calcite-type zinc carbonate by vdW-DF3-opt2 → lattice constant a 4.679 Å, lattice constant c 14.913 Å [expt.: a = 4.653 Å (smithsonite)]
NaCl-type thulium monotelluride, 4f electrons not frozen in the core by B3LYP → calculated least direct gap 1.51 eV [expt.: band gap 0.3 eV (4f-5d gap)]
CsErZnSe₃ in #63 by vdW-DF3-opt2 → volume 29.0 Å³/atom [expt.: volume 29.45 Å³/atom (153 K, diffraction)]
MnPS3 in C2/m, on the r2SCAN+rVV10 structure by CAM-B3LYP → calculated least direct gap 5.92 eV [expt.: band gap 3.0 eV (monoclinic)]